Within SG4, ordered Sn0.25Si0.75 in Cmcm is found to have a calculated band gap of 0.00 eV.
ilmenite-type MgGeO3 in R-3 was studied in DFT-r2SCAN, where its calculated band gap equals 4.79 eV. In experiments on MgGeO3 (Pbca), the optical gap is 5.68 eV (polycrystal, 295 K, diffuse reflectance).
Within DFT-HSE06, Br6CsRbSn2 in R32 is found to have a calculated band gap of 1.39 eV.
CaLaLiS3 in C2/m (on the lattice of CaYLiS3) was studied in WC, where its calculated band gap equals 1.10 eV.
Within PBEsol+DMFT, BGa2LuRu2 in P4/mmm is found to have a calculated band gap of 0.00 eV.
Ba4Pt in Pm-3m was studied in r2SCAN+D3(BJ)-ATM, where its calculated band gap equals 0.00 eV.
Within DFT-HSE06, Ni3Zr5 in P4/mmm (on the lattice of Ti5Ni3) is found to have a calculated band gap of 0.00 eV.
HNaO in Cmc21 was studied in r2SCAN+rVV10, where its calculated band gap equals 4.23 eV.
Within DFT-PBEsol, AsCsGaH in P3m1 is found to have a calculated band gap of 0.88 eV.
AsLaRu2Si in I4mm (at 6 GPa) was studied in HISS+SOC, where its calculated band gap equals 0.00 eV.
Within HSE12, TiS2 in C2/m (on the lattice of ZrS2) is found to have a calculated band gap of 1.25 eV. In experiments on unstrained TiS2 (CdI2 type, P-3m1), the band gap is 0.3 eV (single crystal).
Within DFT-HSE06, AgAsCl6Fr2 in Fm-3m (-2.4% biaxial strain in the (001) plane) is found to have a calculated band gap of 1.99 eV.